crystal, symmetry, functional, result, measured
Al5P3Sb2, R3m, v2-sregTM, calculated minimum direct band gap 0.914 eV, -
TiIr, P4/mmm, hybrid DFT (HSE06), volume 15 Å³ per atom, volume = 15.21 Å³/atom (diffraction)